First-principles data

## MgAg (R-3m), (0001) in-plane biaxial strain of -3%
r2SCAN+D4 results
V/N: 17.5 A^3/atom
observed: unstrained MgAg (Pm-3m): volume 16.85 Å³/atom (diffraction)

## Sr2ZrTiO6 (Amm2), starting from the monoclinic Cm structure
MACE-MPA-0 (machine-learned potential) results
V/N: 13.8 A^3/atom

## ZrTaC2 (Imma)
MACE-MPA-0 (machine-learned potential) results
V/N: 12.0 A^3/atom

## PtTiSi (F-43m)
GGA-PBEsol results
V/N: 16.1 A^3/atom

## GaAl5P3As3 (P3m1), under 4 GPa
CHGNet 0.3.0 (machine-learned potential) results
V/N: 21.0 A^3/atom

## Ga3NPAs (P3m1), (11-20) in-plane biaxial strain of +3.6%
LDA results
V/N: 18.5 A^3/atom

## Zr2NbRu3Si3 (Amm2)
GGA-PBEsol results
V/N: 15.2 A^3/atom

## Sn5CuO6 (P4mm), under 4 GPa
PBE+D3(BJ) results
V/N: 15.4 A^3/atom